Computed values

formula & symmetry & case & measured & theory & remark & result \\
\hline
rhombohedral MgCd$_{3}$S$_{2}$Se$_{2}$ & R3m & under an applied pressure of 6 GPa & - & vdW-DF3-opt1 & - & theoretical E$_{gap}$ 0.85 eV \\
Ga2S3 & Pbcn & - & Ga2S3 (Cc): highest zone-centre phonon 407 cm⁻¹ (powder, Raman scattering) & PBEsol & without LO-TO splitting & maximum zone-center phonon frequency (no LO-TO splitting) 387 cm^-1 \\
tetragonal HfRu$_{2}$Si$_{2}$ & I4/mmm & - & - & PBEsol & - & lowest optical-branch frequency at the BZ center (negative for an imaginary mode) 82.75 cm^-1 \\
monoclinic TiTa$_{4}$Mo & C2/m & - & - & PBEsol & - & lowest optical-branch frequency at the BZ center (negative for an imaginary mode) 102.8 cm^-1 \\
Pb5SSe3Te & I4mm & -2.25% uniaxial strain along [001] & - & r²SCAN & - & cell volume per atom 29.9 Å³/atom \\
KBrF2 & C2/m & - & - & r²SCAN & - & cell volume per atom 23.9 Å³/atom \\
ZnAl3 & P-6m2 & - & - & HISS & - & density of states N(E) averaged over approximately E$_{F}$ ± 0.2 eV 0.305 states/eV per atom; Fermi-surface average of v$_{F}$ 11.07 10⁵ m/s; Hill shear modulus 19.33 GPa; VRH Young's modulus 53.62 GPa; elastic stiffness c11 119.6 GPa; elastic stiffness c12 55.78 GPa \\
HfScNi4Si4 & Cmmm & - & - & PBEsol & - & density 7.083 g/cm^3; mean nearest-neighbor separation 2.371 Å; length of lattice vector a 5.293 Å; b lattice parameter 9.568 Å; unit-cell edge length c 5.283 Å; average distance from Sc to its 16 nearest neighbors 2.961 Å \\